vdW-DF3-opt2 run on CuSe3Br (No. 53) finished: atomic volume = 24.6 Å³/atom; vs experiment: volume = 24.80 Å³/atom (diffraction)
DFT-PBEsol run on Bi4GeTe7 (P-3m1) finished: atomic volume = 32.2 Å³/atom